Computed values

PBE gives WNbO4 (Cmmm) (ε = +2.25% along [001], all other strain components zero) a mean distance to the nearest neighbour of 2.021 Å, a shortest distance from W to its first shell of neighbours of 1.983 Å and a longest distance from W to its first shell of neighbours of 2.066 Å.
PBE predicts that ordered K0.5Na0.5LiSe (P4mm) (-1% (001) biaxial strain) has a volume of 22.8 Å³/atom.
HSE06 predicts that La2CdS4 (Fd-3m) has a calculated smallest direct gap of 2.026 eV. Experimentally, La2CdS4 (alloy, I-43d) has a band gap of 2.6 eV (300 K, optical).
revTPSS gives Ti2CS MAX phase (at a pressure of 8 GPa) a density of states within about 0.2 eV of the Fermi level of 0.238 states/eV per atom.